Calculated properties

monoclinic BiNbO4 (C2) was studied in DFT (PBEsol) (remark: doubtful: two programs disagree under PBEsol), where its volume equals 15 Å³/atom. In the lab, BiNbO4 (P-1) shows a volume of 13.55 Å³/atom (diffraction).
tetragonal Ti5W3 (P4/mmm) was studied in hybrid DFT (HSE06), where its volume equals 17 Å³/atom.